[DFT-PBEsol] TiTaCN (P4/mmm): formation energy from the elements = -1.3 eV per atom
[DFT-PBE] WZrTi2N2 (Amm2) (remark: doubtful: it includes the strain energy of another functional's geometry): formation energy from the elements = -1.1 eV per atom
[PET-OMAD-S+D3(BJ) (machine-learned potential)] KSnP (P63mc): formation energy from the elements = -0.4 eV per atom
[DFT-PBEsol] Nb3CN (R3m): formation energy from the elements = -0.8 eV per atom
[DFT-PBE] Hf₂MoNbN₄ (I4̄m2): formation energy from the elements = -1.1 eV per atom
[PET-OMat-S (machine-learned potential)] WMoC (P3m1): formation energy from the elements = -0.1 eV per atom
[DFT-PBEsol] TiPdSi (F4̄3m): formation energy from the elements = -0.7 eV per atom
[DFT-PBEsol] BAl₂P₂As (P3m1): formation energy from the elements = -0.3 eV per atom
[DFT-PBE] L12 NbIr₃: formation energy from the elements = -0.6 eV per atom
[DFT-PBE] δ-TiCu: formation energy from the elements = 0.0 eV per atom; vs measured: TiCu (P4/nmm): formation enthalpy = -22.2 kJ/mol (powder, calorimetry)
[DFT-PBEsol] HfZrC₂ (R3̄m): formation energy from the elements = -1.0 eV per atom
[DFT (LDA)] HfSnSe₄ (I4̄): formation energy from the elements = -0.5 eV per atom